Calculated properties

Within PBE, double perovskite Sr2AlTaO6 [Fm-3m] is found to have an a of 7.860 Å, a D_calc of 6.554 g/cm3, a mean NN distance of 2.108 Å and an average nearest-neighbor distance around Sr (CN = 12) of 2.779 Å. Measurements on Sr2AlTaO6 (Fm-3m) find a = 7.791 Å (double perovskite). The (10-10) surface plane of trigonal CrMn3Te4 [P-3m1, No. 164] (slab thickness = 10.7 Å) was studied in PBEsol (remark: not the ground state), where its mean NN distance equals 2.733 Å, its geometric slab thickness excluding atomic radii equals 9.695 Å and its shortest interatomic distance equals 2.678 Å. Within PBE+D3(BJ), the point defect In(Cd) in monoclinic Be3CdO4 [Pm, No. 6] (1 out of 4) is found to have a theoretical largest E_g near the Fermi energy of 1.390 eV and a theoretical E_LUMO − E_HOMO of 0.000 eV. The point defect Al(i)^{0} in trigonal Ga5AlAs6 [P3m1, No. 156] (supercell of 36 atoms) was studied in PBEsol, where its max. displacement of host atoms equals 2.450 Å. hexagonal ordered Sn0.25Ge0.75 [P63mc, No. 186] was studied in PBE, where its a equals 4.230 Å and its length of lattice vector c equals 13.89 Å. Within MACE-MPA-0 (machine-learned potential), Pb4SnSe5 [I4/mmm] (remark: without LO-TO splitting) is found to have a maximum zone-center phonon frequency (no LO-TO splitting) of 162 cm^-1. Measurements on Pb0.8Sn0.2Se (alloy, Fm-3m) find a highest zone-centre phonon of 49 cm⁻¹ (film, 300 K, infrared reflectance). Within PBE+D3(BJ), a two-dimensional structure of rhombohedral Bi2Te2S [R-3m, No. 166] (2-layer-thick film) is found to have a cleavage energy of 0.4 J m-2. Si substituting for In in ScInAl2N4 [I-4] (under -1% of biaxial strain in the (001) plane, 1 in 4) was studied in PBEsol, where its theoretical largest E_g near the Fermi energy equals 2.611 eV and its theoretical E_LUMO − E_HOMO equals 0.000 eV. The point defect Sb(As)^{0} in monoclinic ordered AlAs0.25Sb0.75 [Cm, No. 8] (supercell size: 32 atoms, reference: pure elements) was studied in PBE+D3 (remark: doubtful: it includes the strain energy of another functional's geometry), where its E_f equals 0.7 eV. The (010) surface plane of orthorhombic tin monosulfide [Pnma, No. 62] (slab thickness = 8.0 Å) was studied in r²SCAN (remark: doubtful: it includes the strain energy of another functional's geometry), where its surface formation energy equals 0.3 J m-2. The (001) surface plane of tetragonal LiAg [I41/amd, No. 141] (slab thickness = 4.5 Å) was studied in PBE+D4 (remark: doubtful), where its mean density of states in a window of roughly ±0.2 eV centred on E_F equals 0.352 states/eV per atom. The (11-20) surface plane of hexagonal niobium phosphide [P-6m2, No. 187] (slab thickness = 10.0 Å) was studied in PBE, where its surface formation energy equals 2.3 J m-2. ScSbSe2Te [R3m] was studied in SevenNet-l3i5+D3(BJ) (machine-learned potential), where its enthalpy of formation equals -0.8 eV atom⁻¹. monoclinic ThSe2S [Pm, No. 6] was studied in rVV10, where its electron effective mass m* equals 0.40 m_0. Within r²SCAN, the point defect Cd(Tl) in rhombohedral TlIn [R-3m, No. 166] (x_Cd = 12.5%) is found to have a mean density of states in a window of roughly ±0.4 eV centred on E_F of 0.424 states/eV per atom. Within HSE06+D3(BJ), a two-dimensional structure of monoclinic ordered Sb2Se1.5Te1.5 [Cm, No. 8] (1 monolayer) (remark: doubtful) is found to have an electron affinity of 4.6 eV. Within optB88-vdW, the point defect Se(S) (next to 2 Mo and 1 Ti) in orthorhombic TiMo2ReS8 [Pmm2, No. 25] (1 out of 16) (remark: doubtful: it includes the strain energy of another functional's geometry) is found to have a substitution energy of 0.7 eV. The point defect B(C) (site 4 of 4) in rhombohedral SnSi5C6 [R3, No. 146] (1 out of 12) was studied in PBE, where its a equals 5.524 Å, its length of lattice vector c equals 15.75 Å, its ⟨d⟩ from the doped site to its 4 NNs equals 2.027 Å and its ΔV_atom/V_atom equals 1.862 %. Bi substituting for Te in In4TeSeS2 [P3m1] (under -1.5% of biaxial strain in the (0001) plane (on the ordered crystal's own axes), 1 in 4) was studied in PBE+D4 (remark: doubtful: the moment doesn't fit the electron count, so bands are partly filled on this k-mesh), where its net spin magnetization integrated over the cell equals 0.648 μ_B and its largest local spin magnetic moment μ_spin equals 0.345 μ_B. Within PBE+D3(BJ), the (010) surface plane of orthorhombic ordered Sn0.5Ge0.5O2 [Cmmm, No. 65] (slab thickness = 13.1 Å) (remark: doubtful: it includes the strain energy of another functional's geometry) is found to have a surface formation energy of 1.2 J m-2. Within PBE+D3(BJ), a sheet of rhombohedral Bi2Se3 [R-3m] (2 layers) is found to have a theoretical bandgap energy of 0.5 eV. Measurements on Bi2Se3 (tetradymite-type, 6 quintuple layers, R-3m) find an optical gap of 0.5 eV (few layers, film, 6 layers, optical absorption). A sheet of Sn4Se5S3 [Cm] (1 layer) was studied in LDA, where its theoretical bandgap energy equals 0.8 eV. Within LAK, a two-dimensional structure of tetragonal PtZnO2 [P4/nmm, No. 129] (3-layer-thick film) (remark: doubtful) is found to have a hole effective mass (harmonic mean over directions) of 1.409 m_0. Within WC, the (010) surface plane of orthorhombic BaAl2Si2 [Pnma, No. 62] (slab thickness = 8.5 Å) (remark: doubtful: it includes the strain energy of another functional's geometry) is found to have a surface formation energy of 0.9 J m-2.